Calculated properties

## Cs2AgTaSe4 (C2)
r2SCAN results
electronic dielectric permittivity εel (r2SCAN meta-GGA): 4.08

## UMo4Ir15 (R-3m)
r2SCAN results
calculated bandgap energy: 0.00 eV

## ScRh2Al3 (P6/mmm)
r2SCAN results
calculated bandgap energy: 0.00 eV

## Li2Ni7Si3 (I4/mmm)
LDA results
magnetic moment per atom: 0.00 μ_B/atom

## LuBiSe3 (P21/m)
r²SCAN+rVV10 results
formation energy from the elements: -1.24 eV atom⁻¹

## Hf2Os3Sb2 (R3m)
rev-vdW-DF2 results
formation energy from the elements: -0.25 eV atom⁻¹

## rubidium tantalate (RbTaO3) (Amm2)
r²SCANh results
magnetic moment per atom: 0.00 μ_B/atom

## Ba2ZnO2I2 (C2/m)
r2SCAN results
E_compound − E_competing phases: 28 meV atom⁻¹

## KBe2H5 (P321)
HSE06 results
calculated bandgap energy: 6.25 eV

## Li5Fe2N4 (I222)
r²SCAN+rVV10 results
formation energy from the elements: -0.51 eV atom⁻¹

## K6Cu2Sn5Sb7 (P3m1), no spin
r2SCAN results
formation energy from the elements: -0.34 eV atom⁻¹

## Tm3Cu4Ge4 (Immm)
PBE results
rigidity modulus: 68 GPa
Young's modulus of elasticity: 167 GPa

## TlAgTe (P21/m)
r²SCAN+rVV10 results
crystallographic density Dx: 8.82 g/cc
cohesive energy: 2.91 eV atom⁻¹

## Cs2BiF5 (I4mm)
r2SCAN results
crystallographic density Dx: 4.87 g/cc
E_compound − E_competing phases: 76 meV atom⁻¹
cohesive energy: 3.75 eV atom⁻¹

## Cs2IrH5 (Fmm2)
r2SCAN results
volume: 22.9 A^3/atom

## Hg2VF6 (Imma)
r²SCAN+U results
magnetic moment per atom: 0.00 μ_B/atom

## Mg(IO3)(IO4) (Pmn21)
r2SCAN results
volume: 14.7 A^3/atom

## ordered Sr0.5Ca0.5Si2 (I-4m2)
r2SCAN results
crystallographic density Dx: 3.07 g/cc
E_compound − E_competing phases: 24 meV atom⁻¹
cohesive energy: 4.16 eV atom⁻¹
DOS(EF): 0.27 per eV per atom
observed: Sr0.5Ca0.5Si2 (P-3m1): density 2.93 g/cm³ (directly measured density)

## Cr6PtSi (Pm-3)
r2SCAN results
formation energy from the elements: -0.12 eV atom⁻¹

## Ba6N3Br2Cl (P-3m1)
r²SCAN+rVV10 results
magnetic moment per atom: 0.00 μ_B/atom

## ZrVF6 (P-31m)
r²SCAN+U results
calculated min. direct gap: 2.74 eV

## ZnFe3O6 (P1)
r²SCAN+U results
crystallographic density Dx: 5.42 g/cc
E_compound − E_competing phases: 78 meV atom⁻¹

## ordered In0.25Al0.75As (Pmn21)
r2SCAN results
formation energy from the elements: -0.56 eV atom⁻¹

## KSbSe2 (Cc)
r2SCAN results
volume: 40.4 A^3/atom
observed: KSbSe2 (P-1): volume 30.48 Å³/atom (diffraction)